Mg2Hg2SSe3 in P3m1 was studied in DFT-r2SCAN, where its direction-averaged hole mass m_h (harmonic mean) equals 0.216 m_e, its G_Hill equals 15.53 GPa, its VRH Young's modulus equals 42.37 GPa, its c11 equals 74.04 GPa and its c12 equals 44.29 GPa.
HfPo in #194 was studied in N12, where its mean magnitude of the group velocity on the Fermi surface equals 2.261 10⁵ m/s.
TaMoRuCo5 in #25 was studied in DFT (LDA) (remark: doubtful: it includes the strain energy of another functional's geometry), where its E_form equals -0.19 eV atom⁻¹.
Within r²SCAN+D3(BJ), TiSnTaS6 in #156 (+1% [11-20] uniaxial strain) is found to have a mean lateral strain ε_lat of -0.217 %.
Within HSE06+D3(BJ), HfS2 in #194 (in the TiS2 lattice) is found to have a computed VBM–CBM gap of 0.56 eV. Measurements on unstrained HfS2 (CdI2-type layered hexagonal, P-3m1) find a band gap of 2.01 eV (single crystal, 300 K, optical absorption).
Within DFT-r2SCAN, LaTlS2 in R-3m is found to have a theoretical density of 5.761 g/cm3, an average nearest-neighbor distance of 3.001 Å, a lattice parameter along the a axis of 4.275 Å, a c-axis length of 22.25 Å and a mean S-site bond distance (CN = 6) of 3.098 Å.
InY2Al4N7 in #160 was studied in PET-MAD-S 1.6 (machine-learned potential) (remark: without LO-TO splitting), where its highest phonon wavenumber at q = 0 (without LO–TO splitting) equals 836 cm-1.
Within DFT-PBEsol, Fe2CuAlC in P4/mmm is found to have a theoretical density of 6.769 g/cm3, an average nearest-neighbor distance of 2.021 Å, a lattice parameter along the a axis of 3.714 Å, a c-axis length of 3.810 Å and a mean Cu-site bond distance (CN = 2) of 1.905 Å.